Computed values

crystal & symmetry & case & functional & remark & result & experiment \\
\hline
La4Tl2O & I4/mmm & - & HSE06 & - & density of states within about 0.2 eV of the Fermi level 0.372 states/eV per atom; shear modulus (Hill average) 30.58 GPa; Young's modulus (Hill average) 78.17 GPa; elastic constant C11 115.5 GPa; elastic constant C12 39.96 GPa; elastic constant C13 34.50 GPa & - \\
hexagonal NpN (neptunium mononitride) & P63/mmc & - & PBEsol & without LO-TO splitting & highest zone-center phonon frequency 388 cm⁻¹ & - \\
double perovskite YBa2SbO6 & - & [110]–[001] shear strain: +4.5% & HSE06+BSE & - & refractive index at 589 nm with excitons 2.078 & - \\
cubic AlRuCaBaO6 & F-43m & - & r2SCAN & not the ground state & largest spin moment on one atom 1.695 μB & - \\
orthorhombic GaBN2 & Aem2 & at 4 gigapascals & GW (G0W0@PBE) & - & theoretical band gap 3.4 eV & - \\
orthorhombic PtSi4 & Ccce & - & PBEsol & - & density of states within about 0.2 eV of the Fermi level 0.119 states/eV per atom & - \\
hexagonal VSe2 (vanadium(IV) selenide) & P63mc & lattice parameters set to TaSe2 values & HSE06+D3(BJ) & - & theoretical band gap 0.0 eV & - \\
rhombohedral Zn4CdS2Se3 & R3m & (0001) in-plane biaxial strain of +2.4% & PBEsol & - & energy relative to the unstrained cell 9.073 meV/atom; mean in-plane stress, positive in tension 2.803 GPa & - \\
monoclinic Hf3SSe3Te2 & Cm & -1.5% [010] uniaxial strain & r²SCAN+rVV10 & - & longest distance from S to its first shell of neighbours 2.549 Å; mean transverse strain 0.286 % & - \\
C6N4 & P21/c & - & DD-RSH-CAM & - & theoretical smallest direct gap 4.756 eV & - \\
triclinic Mn2VTiS8 & P1 & - & r²SCAN+rVV10 & - & largest spin moment on one atom 3.136 μB; energy relative to the P-1 order with 67% unlike pairs -7.476 meV/atom & - \\
B2 RuTa & Pm-3m & at 4.5 gigapascals & r2SCAN & - & volume 16 Å³ per atom & RuTa (Pm-3m) at ambient pressure: volume = 16.19 Å³/atom (diffraction) \\
hexagonal Ni3Co3Fe & P63/m & - & PBEsol & - & formation energy 0.0 eV per atom & - \\
orthorhombic In3AuSr4 & Pmm2 & - & SevenNet-0 (machine-learned potential) & - & formation energy -0.5 eV per atom & - \\
rhombohedral AlW6Ti & R-3m & - & r2SCAN & - & density 15.59 g/cm³; mean distance to the nearest neighbour 2.712 Å; lattice constant a 4.459 Å; lattice constant c 21.86 Å; mean distance from the Ti site to its 8 nearest neighbours 2.718 Å & - \\
tetragonal LaAsO4 (lanthanum orthoarsenate) & I41/amd & (001) in-plane biaxial strain of -2% & MACE-MPA-0+D3(BJ) (machine-learned potential) & - & energy relative to the unstrained cell 7.357 meV/atom; mean in-plane stress, positive in tension -4.033 GPa & - \\
rhombohedral P2S2Se & R-3m & - & r²SCAN+D3(BJ) & - & elastic constant C13 15.52 GPa; elastic constant C33 46.41 GPa; elastic constant C44 16.82 GPa; Poisson's ratio (Hill average) 0.270 & - \\
monoclinic Sr5O4Se & C2/m & - & PBEsol & - & formation energy -2.6 eV per atom & - \\
rhombohedral C3I3As3 & R-3c & at 3 gigapascals & HSE06+D3 & - & volume 26 Å³ per atom & - \\
HfZr2N & Immm & - & PBEsol & - & formation energy -1.0 eV per atom & - \\
orthorhombic RuCrP & Pnma & (001) in-plane biaxial strain of +0.8% & r2SCAN & - & lattice constant a 6.225 Å; lattice constant b 3.804 Å; lattice constant c 6.855 Å; density 7.530 g/cm³; mean distance to the nearest neighbour 2.375 Å; shortest distance from Cr to its first shell of neighbours 2.540 Å & - \\
tetragonal MoW3O12 & I4mm & - & r2SCAN & doubtful: two programs disagree under PBEsol & reflectance at 589 nm 24.46 %; refractive index at 589 nm 2.876; extinction coefficient at 193 nm 0.920 & - \\
orthorhombic Ni5B2 & Cmmm & - & PBEsol+DMFT & - & largest lasting moment of a d shell in the paramagnet 0.297 μB; largest instantaneous moment of a d shell 1.053 μB; mass enhancement of the quasiparticles 1.826 & - \\
rhombohedral SnIn2Cu2Sb & R3m & - & PBEsol & - & volume 21 Å³ per atom & - \\